First-principles data

Formula, Space group, Method, Volume [Å³ per atom], experiment
NbAs, I41md, r²SCAN, 18, volume = 17.39 Å³/atom (diffraction)